Computed values

Compound  Space group  Functional  Mean atomic volume [Å3/atom]  experiment
BaPdAg  C2/m, no. 12  r2SCAN  26.9  -
Sr2MgCu3Sb4  P-4m2, no. 115  r2SCAN  23.8  -
CoRh5Pt6  Immm, no. 71  r2SCAN  14.4  -
CaLaRh2As2  Imm2, no. 44  r2SCAN  21.5  -
ScZr2ZnO  P4/mmm  r2SCAN  16.9  -
RbBiCrI6  C2, no. 5  r2SCAN+U+rVV10  44.1  -
Ba2Zn2Si3  Cmcm  r2SCAN  23.6  -
Sc2IrSi  Amm2, no. 38  r2SCAN  18.5  -
Zr3N2  P-3m1  r2SCAN  14.5  -
RbLiCd3O4  Cm  r2SCAN  15.5  -
KCd2Zn2As2P  R-3m, no. 166  r2SCAN  23.8  -
BaMg2InSi  I4mm  r2SCAN  26.8  -
MnFe14Co  Cmmm  r2SCAN  11.9  -
Rb2Ga2O(PO4)2  P-1, no. 2  r2SCAN  15.7  -
Zn2FeWO6  P1, no. 1  r2SCAN+U  10.9  -
GdCrS3  Pnma, no. 62  r2SCAN  18.4  -
Rb2Tl2SnBr6  C2/m, no. 12  r2SCAN+rVV10  38.3  -
Tl3Pm2HoSe6  C2/m  r2SCAN+rVV10  29.3  -
Ni2Ru2Ir5  P-1  r2SCAN  13.3  -
C14H18N2O4S  P-1, no. 2  r2SCAN+rVV10  8.7  -
La5Ag2  C2/c  r2SCAN  33.1  -
HgGa2Se3S  P1, no. 1  r2SCAN+rVV10  24.7  -
Y2FeCo3  P63/mmc, no. 194  r2SCAN  15.9  -
TaMnFe2C  P4/mmm  r2SCAN  11.2  -
Au2InAsSe4  P1, no. 1  r2SCAN+rVV10  25.3  -
C14H20N6NiS4  P-1, no. 2  r2SCAN+rVV10  11.1  volume = 11.80 Å³/atom (293 K, diffraction)
HfZrCSb  P-6m2, no. 187  r2SCAN  17.7  -
Sc2CuGe2  C2/m  r2SCAN  17.4  -
La3Ir4Si4  Immm, no. 71  r2SCAN  19.6  -
BaSrCdBiAs  Cmc21, no. 36  r2SCAN+rVV10  33.5  -
Mn2PdI6  P-31m, no. 162  r2SCAN+U+rVV10  32.9  -
Mg2Ag  I4/mmm, no. 139  r2SCAN  19.3  -